With PET-OMat-S (machine-learned potential), we obtain for tetragonal Au3Co3Fe2 (P4mm) a cell volume per atom of 14.0 Å^3/atom.
Calculations on trigonal ordered In0.75Ga0.25Se (P3m1) (biaxially strained by -2% in the (0001) plane) with PET-OMAD-S+D3(BJ) (machine-learned potential) yield a cell volume per atom of 25.6 Å^3/atom.
Calculations on rhombohedral AlIn2O6Y (R3) (-0.8% [0001] uniaxial strain) with AM05 yield a cell volume per atom of 12.0 Å^3/atom.
Calculations on tetragonal ordered Sn0.1Si0.4Ge0.5 (I-4m2) with SevenNet-0 (machine-learned potential) yield a cell volume per atom of 23.2 Å^3/atom.
Calculations on tetragonal zirconium oxide with LDA yield a cell volume per atom of 10.8 Å^3/atom. Measurements on it find a volume of 11.13 Å³/atom (diffraction).
Calculations on monoclinic Hf4PtZn (C2/m) with GGA-PBE yield a cell volume per atom of 19.7 Å^3/atom.
With GGA-PBE, we obtain for cubic AuCTi3 (Pm-3m) a cell volume per atom of 14.6 Å^3/atom.
Calculations on hexagonal ordered CoTiSi0.5Ge0.5 (P-6m2) with GGA-PBEsol yield a cell volume per atom of 13.2 Å^3/atom.
With optB88-vdW, we obtain for Ta2W3Mo (Cmm2) a cell volume per atom of 16.7 Å^3/atom.
With GGA-PBEsol, we obtain for tetragonal Al2CoNi (P4/mmm) (biaxially strained by -2.4% in the (110) plane) a cell volume per atom of 11.4 Å^3/atom.
With GGA-PBEsol, we obtain for orthorhombic CdHgTe3Zn (Imm2) a cell volume per atom of 32.1 Å^3/atom.
With GGA-PBEsol, we obtain for Pb2RuTaO6 (Fm-3m) (at 4 GPa) a cell volume per atom of 12.4 Å^3/atom.
With PBE+D3(BJ), we obtain for trigonal ordered In0.25Ga0.75S (P3m1) a cell volume per atom of 22.7 Å^3/atom.
Calculations on orthorhombic CoMnNi2 (Pmm2) (biaxially strained by -3% in the (001) plane) with MEAM (force field) yield a cell volume per atom of 11.0 Å^3/atom.
With GGA-PBE, we obtain for antiperovskite InNSc3 a cell volume per atom of 17.9 Å^3/atom. When it is measured, the volume is 17.60 Å³/atom (diffraction).
With GGA-PBEsol, we obtain for cubic GaGeV6 (Pm-3) (biaxially strained by -1% in the (001) plane) a cell volume per atom of 13.2 Å^3/atom.